{"formula": "trigonal Pb2SnSSe2", "sg": "P-3m1, No. 164", "case": "biaxially strained by +2% in the (10-10) plane", "xc": "HISS", "calculated band gap [eV]": 0.29}
{"formula": "orthorhombic germanium disulphide", "sg": "Fdd2, No. 43", "case": "+1.5% [001]/[010] shear strain", "xc": "PBE0", "calculated band gap [eV]": 4.33, "experiment": "unstrained GeS2 (amorphous, glass): optical gap = 3.2 eV (approximate)"}
{"formula": "trigonal HfCrSi2C4", "sg": "P3m1, No. 156", "case": "at the lattice parameters of HfMoSi2C4", "xc": "PBEsol+DMFT", "calculated band gap [eV]": 0.00}
{"formula": "tetragonal lanthanum orthoniobate", "sg": "P4/nbm, No. 125", "xc": "GW (G₀W₀@HSE06)", "calculated band gap [eV]": 5.85, "experiment": "LaNbO4 (monoclinic fergusonite, C2/c): band gap = 4.35 eV (powder, UV-vis diffuse reflectance)"}